Calculated properties

* Ba₂AgBS₄ [Amm2]: r2SCAN+rVV10 calculated density 4.36 g/cc, energy relative to competing phases 46 meV per atom, cohesive energy (E_coh) 4.73 eV atom⁻¹
* LiVO₃ [R3]: r2SCAN+rVV10 atomic volume 10.5 Å3/atom
* CsFeF₃ [Cm]: r²SCAN atomic volume 16.2 Å3/atom [lab value: CsFeF3 (P63/mmc): volume 16.31 Å³/atom (diffraction)]
* Sc₂CoBe₂ [Immm]: r²SCAN heat of formation -0.18 eV atom⁻¹
* RbAl(SO4)2 [P-3]: r2SCAN+rVV10 heat of formation -2.11 eV atom⁻¹
* Cs₃NiSiO₅ [P1]: r2SCAN+U heat of formation -1.97 eV atom⁻¹
* antiperovskite Fe₃RhN [Pm3̄m]: r²SCAN E_AFM − EFM at the same geometry 88.8 meV per magnetic atom, Δ(E_AFM − EFM) per +1% volumetric strain -2.45 meV per magnetic atom, relative volume excess of the ferromagnetic state over the antiparallel spin state -1.27 %, FM/AFM ratio of local magnetic moment magnitudes 1.08
* AuPb2 [I4/mcm]: r²SCAN calculated density 12.92 g/cc, energy relative to competing phases -6 meV per atom, cohesive energy (E_coh) 3.10 eV atom⁻¹, density of states at the Fermi level 0.34 per eV per atom
* Co₄Fe₅Ge₃O₁₆ [C2]: r²SCAN calculated density 5.69 g/cc, energy relative to competing phases 19 meV per atom, cohesive energy (E_coh) 5.08 eV atom⁻¹
* LaRh [Fm3̄m]: GGA-PBE calculated density 8.01 g/cc, energy relative to competing phases 125 meV per atom, cohesive energy (E_coh) 5.57 eV atom⁻¹, density of states at the Fermi level 0.17 per eV per atom
* FeCrVO7 [R3]: r2SCAN+U atomic volume 16.3 Å3/atom
* La₂(CN₂)₃ [C2/m]: r²SCAN ε_inf 4.20, lowest zone-centre optical mode frequency 77 1/cm, maximum zone-center phonon frequency with LO-TO splitting 2223 1/cm
* Th₂PaO₆ [P3̄m1], temperature: 2400: PET-OMat, by classical dynamics at 300 K linear thermal expansion coefficient at room temperature from molecular dynamics with a universal interatomic potential 11.1 10⁻⁶/K
* YAlO₃ perovskite: r2SCANh heat of formation -3.67 eV atom⁻¹ [lab value: formation enthalpy -1813.4 kJ/mol (perovskite, 298 K)]
* Rb3Fe2O3(PO4) [Cm]: GGA-PBE heat of formation -1.83 eV atom⁻¹
* CuFeI₄ [I4̄]: r2SCAN+U net spin moment 0.00 Bohr magnetons per atom